Computed values

At the AM05 level, S substituting for As (3-fold site) in a sheet of As2Te3 (12.5% S) (remark: doubtful) shows a work function of 4.4 eV.
According to rSCAN, a (0001)-oriented D019 Zr3Al surface (5.0 Å thick) has a work function of 4.2 eV.
At the DFT (r2SCAN) level, a (100)-oriented tetragonal CeCo2Si2 surface (I4/mmm) (5.8 Å thick) shows a work function of 4.0 eV.
At the revPBE+D3(BJ) level, a neutral missing Bi atom (VBi) in a sheet of BiSbTe3 (20-atom simulation cell) (remark: doubtful: the cell, or its vacuum, may be too small for this result) shows a work function of 4.5 eV.
At the DFT (r2SCAN) level, a (110)-oriented film of lanthanum monoselenide (LaSe) (t ≈ 8 Å, outermost La atoms replaced with Pb) shows a work function of 3.6 eV.
At the AM05 level, the (11-20) surface plane of rhombohedral dibarium nitride (Ba2N) (R-3m) (5.9 Å thick) shows a work function of 0.4 eV.
At the PBE+D3(BJ) level, a (11-20)-oriented hexagonal Sr2Ag2AsPb surface (P-6m2) (4.7 Å thick) shows a work function of 3.6 eV.
According to DFT (LDA), a (001)-oriented tetragonal Ba2IrO4 surface (I4/mmm) (13.1 Å thick) has a work function of 2.4 eV.
At the DFT (LDA) level, a (11-20)-oriented rhombohedral GeSi3C3Sn surface (R3m) (5.0 Å thick) shows a work function of 4.7 eV.
According to DFT (PBE), a 2D form of tetragonal iron(II) selenide (FeSe) (P4/nmm) (2L) (remark: doubtful) has a work function of 4.3 eV. As measured, FeSe (P4/nmm) has a work function of 5.05 eV (on the (001) face, by laser photoemission, on a cleaved crystal).
At the DFT (PBEsol) level, a (110)-oriented film of boron nitride (BN) (t ≈ 8 Å, outermost B atoms replaced with Ga) shows a work function of 3.1 eV.
At the DFT (PBEsol) level, a 2D form of Hf6Ta2TeSSe14 shows a work function of 5.1 eV.
At the DFT (PBEsol) level, a (110)-oriented orthorhombic TiGeSi surface (F222) (8.5 Å thick) shows a work function of 4.1 eV.
According to DFT (PBEsol), a (110)-oriented tetragonal Mg2PdZn surface (P4/mmm) (9.1 Å thick) has a work function of 4.0 eV.
According to DFT (PBEsol), a (001)-oriented film of calcium monosilicide (CaSi) (t ≈ 10 Å, outermost Ca atoms replaced with Sr) has a work function of 2.8 eV.
At the WC level, the (010) surface of Ru2PAs (Pmn21) (11.2 Å film) shows a work function of 4.6 eV.
At the DFT (PBEsol) level, a (111)-oriented fluorite-type cobalt disilicide surface (12.3 Å thick) shows a work function of 5.1 eV. In experiments on CoSi2 (Fm-3m), the work function is 4.4 eV.
At the DFT (LDA) level, a (101) film of CuO (about 8 Å thick) shows a work function of 5.8 eV.
At the DFT (PBEsol) level, a (11-20)-oriented 1H-CaAlSi surface (12.6 Å thick) shows a work function of 4.2 eV.
According to DFT (PBEsol), the (11-20) surface of TaSiC2 (P63mc) (8.0 Å film) has a work function of 4.0 eV.
At the RPBE level, the (100) surface plane of tetragonal hafnium silicon telluride (HfSiTe) (P4/nmm) (5.5 Å thick) shows a work function of 4.1 eV.
At the DFT (PBEsol) level, a (100)-oriented film of titanium monosilicide (TiSi) (t ≈ 7 Å, outermost Ti atoms replaced with Ta) shows a work function of 4.1 eV.
At the DFT (PBEsol) level, a (001)-oriented C49 titanium disilicide surface (5.3 Å thick) shows a work function of 4.5 eV. Experiment gives TiSi2 (Fddd) a work function of 3.95 eV.
According to DFT (r2SCAN), a (110)-oriented tetragonal Li2GaPTe surface (P4/mmm) (5.1 Å thick) has a work function of 5.2 eV.